DFT results

AlTaO4 (P-4m2, no. 115), at 4 GPa / DFT (PBE) / mean atomic volume 9.8 Å3/atom; vs experiment: AlTaO4 (C2/m) at ambient pressure: volume = 11.73 Å³/atom (diffraction)
Ga3Al3N4Sb2 (P3m1) / DFT (LDA) / mean atomic volume 14.9 Å3/atom
4H-CdI2 (P63mc) / PBE+D3(BJ) / mean atomic volume 35.4 Å3/atom; vs experiment: CdI2 (P3m1): volume = 35.47 Å³/atom (diffraction)
In3GaSe3S (P3m1, no. 156), under biaxial strain of +1.2% in the (0001) plane / PET-OMAD-S+D3(BJ) (machine-learned potential) / mean atomic volume 26.0 Å3/atom